First-principles data

- rhombohedral HgCdSeTe (space group R3m, rhombohedral), at a pressure of 3 GPa: LDA volume 29.1 Å3/atom
- tetragonal TaZrGaO₆ (space group P4₂nm, tetragonal), at a pressure of 7.5 GPa: GLLB-SC directional harmonic mean hole mass ⟨1/m_h*⟩⁻¹ 1.976 mₑ
- In3AlGa2P6 (space group P31m), -1% biaxial strain in the (0001) plane: HSE06@PBE calculated smallest direct gap 1.841 eV
- orthorhombic Pb₂Cd₂NiAu (space group F222, orthorhombic): AM05 frequency of the lowest Γ-point optical mode (negative values denote imaginary frequencies) 39.84 cm⁻¹
- cubic Al₄ZnMgO₈ (space group F-43m, cubic), at a pressure of 20 GPa: CHGNet 0.3.0 (machine-learned potential) volume 8.9 Å3/atom
- rhombohedral Ba₃AsPO₈ (space group R3m, rhombohedral), uniaxial [0001] strain of +4.5%, laterally clamped: PBE CBM effective mass 0.49 mₑ
- monoclinic B₃Al₂Sb₅ (space group C2, monoclinic): PBE formation energy from the elements 0.27 eV atom⁻¹
- Ga4P2AsSb (space group Cm): PBE formation energy from the elements -0.30 eV atom⁻¹
- hexagonal gadolinium oxysulphide: PBEsol net magnetic moment μ 2.80 μ_B/atom
- tetragonal NbTiHfN₃ (space group I4mm, tetragonal): PBE formation energy from the elements -1.51 eV atom⁻¹
- SnVS₄, two-dimensional structure: PBE density of electronic states g(E) within roughly 0.2 eV on either side of the Fermi level 0.406 states/eV per atom, spin polarization near E_F 63.81 %, maximum local spin moment 0.748 μ_B
- Mg2LuB6 (space group Cmmm): PBE volume 10.2 Å3/atom
- HfSnS4 (space group P3m1), +2.25% shear strain between [1-100] and [11-20]: r2SCAN+D3(BJ) CBM effective mass 0.56 mₑ
- trigonal In₄SeS₃ (space group P-3m1, trigonal), (0001) biaxial strain, ε = -1%: r2SCAN+D3(BJ) directional harmonic mean hole mass ⟨1/m_h*⟩⁻¹ 0.347 mₑ, elastic strain energy 1.714 meV atom⁻¹, half-trace of the in-plane stress tensor (compression negative) -0.991 GPa
- monoclinic Al₆N₃PAs₂ (space group Cm, monoclinic): PBEsol density of electronic states g(E) within roughly 0.4 eV on either side of the Fermi level 0.033 states/eV per atom
- tetragonal GaInCu₂Te₄ (space group I-4, tetragonal): BLYP calculated smallest direct gap 0.233 eV; vs observed: GaInCu2Te4 (alloy, I-42d): band gap 1.27 eV (film, optical absorption)
- Nb2TaGeO8 (space group Pmm2), at 8 GPa: PBEsol longest center-to-vertex distance in the Nb coordination polyhedron 2.199 Å, volume change -5.559 %
- tetragonal Ge₅Si (space group I-4m2, tetragonal): vdW-DF-cx (remark: doubtful: the gap is so narrow that the bands may be crossed or inverted) calculated smallest direct gap 0.128 eV
- Zr2VNb2N5 (space group R3m): WC volume 10.7 Å3/atom
- orthorhombic NbTaTiN₃ (space group Imm2, orthorhombic), +0.5% [010] uniaxial strain: r2SCAN volume 10.4 Å3/atom
- cubic Cd₈Ca₃ (space group Im-3m, cubic), lattice fixed to that of Ca₃Au₈: r2SCAN average distance from each atom to its closest neighbor 2.933 Å, mean distance between the Cd site and its first-shell neighbors 3.039 Å
- SiGe5N8 (space group Pm): HSE06 calculated energy band gap 3.82 eV
- monoclinic ZnSn₂O₃ (space group C2/m, monoclinic): PBEsol volume 16.0 Å3/atom
- monoclinic SiCl₃ (space group C2/m, monoclinic), +6.75% shear deformation between [010] and [100]: r2SCAN+D3(BJ) calculated energy band gap 5.39 eV